DFT results

- Zn₃In₂S₆ [P3m1]: PBE average volume per atom 22.2 Å³ per atom [expt.: volume = 22.29 Å³/atom (diffraction)]
- D022 VAl3 [I4/mmm]: vdW-DF3-opt2 heat of formation -0.28 eV atom⁻¹ [expt.: formation enthalpy = -111 kJ/mol (at 298 K, by calorimetry)]
- stannite Cu₂CdSnSe₄ [I4̄2m]: r2SCAN+D3 lattice parameter a 5.820 Å, length of lattice vector c 11.397 Å [expt.: a = 5.826 Å (tetragonal)]
- K₂Zn(CN)₄ [Fd3̄m]: revTPSS average volume per atom 23.2 Å³ per atom [expt.: volume = 22.41 Å³/atom (diffraction)]
- NaMnF3 [Pnma]: r2SCAN+D4 isotropic shear modulus 28.5 GPa, Young's modulus of a randomly oriented polycrystal 74.9 GPa, Poisson's ratio of a randomly oriented polycrystal 0.316, elastic stiffness constant C11 128 GPa, elastic stiffness constant C12 45.4 GPa, elastic stiffness constant C13 56.7 GPa
- ThO₂ [Fm3̄m], structure from r2SCAN relaxation: r2SCAN with independent particles and HSE06's gap, where absorption reaches 1 per μm (remark: by direct transitions alone, 0.23 eV above the indirect gap) calculated optical band gap 6.35 eV [expt.: band gap = 5.75 eV]
- orthorhombic ZnGeN₂ [Pna2₁]: r2SCAN+D4 lattice parameter a 5.431 Å, unit-cell parameter b 6.406 Å, length of lattice vector c 5.172 Å [expt.: a = 5.467, b = 6.446, c = 5.191 Å (powder XRD, on the paper's own axes)]
- Ba₅In₄Te₄S₇ [Imm2]: MS2 average volume per atom 31.9 Å³ per atom [expt.: volume = 31.43 Å³/atom (293 K, diffraction)]
- SrMgF₄ [P2₁]: MS2 average volume per atom 13.2 Å³ per atom [expt.: volume = 13.31 Å³/atom (298 K, diffraction)]
- Na7Co2O6 [C2/c]: BEEF-vdW (remark: in its own antiferromagnetic order) net magnetic moment μ 0.00 μB per atom
- GdScS₃ [Pnma]: r2SCANh heat of formation -2.33 eV atom⁻¹
- chalcostibite CuSbS₂ [Pnma]: revPBE+D3 average volume per atom 19.6 Å³ per atom [expt.: volume = 20.69 Å³/atom (diffraction)]
- CaMgSi [Pnma]: OFR2 average volume per atom 22.4 Å³ per atom [expt.: volume = 22.68 Å³/atom (100 K, diffraction)]
- SmAlO₃ perovskite: revPBE average volume per atom 11.0 Å³ per atom [expt.: volume = 10.46 Å³/atom (diffraction)]
- NaMgF₃ [Pnma]: r2SCANh elastic stiffness constant C33 131 GPa, elastic stiffness constant C44 42.6 GPa, elastic stiffness constant C66 49.2 GPa
- TiCl₄ [P2₁/c]: LDA average volume per atom 25.9 Å³ per atom [expt.: volume = 29.62 Å³/atom (150 K, diffraction)]
- Lu5Si3 [P63/mcm]: r2SCAN average volume per atom 22.2 Å³ per atom [expt.: volume = 22.35 Å³/atom (diffraction)]
- Ba₃ThSe₇ [Imm2]: RPBE lattice parameter a 5.946 Å, unit-cell parameter b 12.771 Å, length of lattice vector c 9.773 Å
- zinc-blende AlSb, geometry optimized at the r²SCAN+rVV10 level: DD-RSH-CAM with spin-orbit coupling calculated min. direct gap 2.22 eV [expt.: smallest direct gap = 2.22 eV (300 K, optical)]
- HoAu3 [Pmmn]: rVV10 lattice parameter a 5.080 Å, unit-cell parameter b 6.255 Å, length of lattice vector c 5.177 Å [expt.: a = 4.966, b = 6.06, c = 5.086 Å (diffraction, on the paper's own axes)]
- barringerite (Fe₂P): rev-vdW-DF2 spin moment per Fe atom 2.13 μ_B [expt.: ordered moment = 1.7 μB (single crystal, for Fe, 77 K, polarized neutron diffraction at liquid-nitrogen temperature)]
- rock-salt NaBr: PBE electronic dielectric constant 2.83 [expt.: electronic permittivity = 2.62 (NaCl type)]
- Mn₃O₄ [I4₁/amd]: BLYP average volume per atom 11.7 Å³ per atom [expt.: volume = 11.22 Å³/atom (diffraction)]
- C14 ZrAl2 [P63/mmc]: rVV10 average volume per atom 17.8 Å³ per atom